[r2SCAN] Pt2Mo-type VNi₂(100) (Immm, no. 71), thickness t = 3.7 Å: DOS within ~0.2 eV of EF = 1.473 states/eV per atom
[LAK] hexagonal Nb₂MoN₃ (niobium molybdenum nitride) (P6̄m2, no. 187), B dopant on a N site (B_N) (next to 3 Mo and 3 Nb), substituted fraction x = 1/12: DOS within ~0.4 eV of EF = 0.162 states/eV per atom
[MACE-MPA-0 (machine-learned potential)] Co3Ag (Pm-3m): formation energy per atom = 0.38 eV per atom
[r2SCAN+D4] In2AlP2Sb (Imm2), (010) surface, 8.6 Å film: CBM depth below vacuum = 3.96 eV
[vdW-DF2] monoclinic ordered Sn₀.₅Ge₁.₅SiN₄ (Pm, no. 6), neutral vacancy on the N sublattice (V_N) (site 4 of 8), cell size N_atoms = 28 (remark: doubtful): total magnetization of the cell = 0.500 μB, largest local spin magnetic moment μ_spin = 0.139 μB
[PET-MAD-S 1.6+D3(BJ) (machine-learned potential)] trigonal CsRbTiF₆ (cesium rubidium titanium fluoride) (P3m1, no. 156), (112̄0) surface, thickness t = 9.1 Å: surface energy per unit area = 0.46 J/m2
[PBEsol] trigonal As₂CrO₆ (P3̄1m, no. 162): volume = 10.2 Å³/atom
[HSE06] rock-salt lithium hydride: theoretical band gap Eg = 4.06 eV
[PBEsol] MoN (P63/mmc), C substituting for N, 1 in 16: energy of substitution = 0.63 eV
[PBE+D4] rock-salt rubidium hydride(110), thickness t = 4.2 Å: surface energy per unit area = 0.29 J/m2
[revPBE] delta′-NbN (P63/mmc), (10-10) surface, 10.3 Å film: DOS within ~0.2 eV of EF = 0.484 states/eV per atom
[PET-OMat-S+D3(BJ) (machine-learned potential)] zinc-blende gallium(III) nitride: volume = 11.5 Å³/atom; vs measured: GaN (P63mc): volume = 11.52 Å³/atom (diffraction)
[PBE] Lu4AlNbO10 (Cc), neutral O vacancy (site 4 of 10), 32-atom cell: max. displacement of host atoms = 0.229 Å
[HSE06@PBE] pyrite-type ZnSe2 (Pa-3), (110) surface, 4.5 Å film: theoretical band gap Eg = 1.97 eV
[PBEsol] orthorhombic LaTi₂BiO₆ (lanthanum titanium bismuth oxide) (Pmm2, no. 25): total magnetic moment per atom = 0.03 Bohr magnetons per atom
[r2SCAN] trigonal ordered In₀.₇₅Ga₀.₂₅As (P3m1, no. 156) (remark: doubtful: the cell and its end members may not have kept one structure): enthalpy of mixing ΔH_mix from the P63mc end members InAs and GaAs = 25.47 meV/atom
[PBEsol] orthorhombic intermetallic NiFe(100) (Pmmn, no. 59), thickness t = 6.3 Å: electron work function = 4.31 eV
[HSE06@PBE] orthorhombic GaAl₂P₂As(010) (Imm2, no. 44), thickness t = 11.8 Å: theoretical band gap Eg = 1.76 eV
[PBE] trigonal intermetallic CaMg₂Bi₂(112̄0) (P3̄m1, no. 164), thickness t = 7.1 Å: ionisation energy = 4.00 eV
[PBE] antifluorite dimagnesium silicide, Ag dopant on a Mg site (Ag_Mg), substituted fraction x = 1/32 (remark: doubtful: it includes the strain energy of another functional's geometry): energy of substitution = 0.54 eV
[PBEsol+D3] Li4NH (I41/a), C substituting for N, 1 in 10: total magnetization of the cell = 1 μB, largest local spin magnetic moment μ_spin = 0.570 μB
[PBE] trigonal NbAlN₂ (niobium aluminum nitride) (P3̄m1, no. 164), neutral vacancy on the Nb sublattice (V_Nb), 36-atom supercell, +2.4% in-plane biaxial strain, (0001)-oriented in the ordered crystal's frame: DOS within ~0.4 eV of EF = 0.228 states/eV per atom
[r2SCAN] BiSb3Se3Te3 (Cm): theoretical band gap Eg = 0.16 eV
[LDA] CaZn2Sb2 (P-3m1): cell parameter a = 4.369 Å, lattice parameter c = 7.242 Å, crystal density = 5.746 g/cm^3, mean nearest-neighbour (NN) spacing = 2.744 Å, shortest interatomic distance = 2.647 Å; vs measured: a = 4.434, c = 7.449 Å (trigonal CaAl2Si2 type, 173 K, single crystal x-ray diffraction)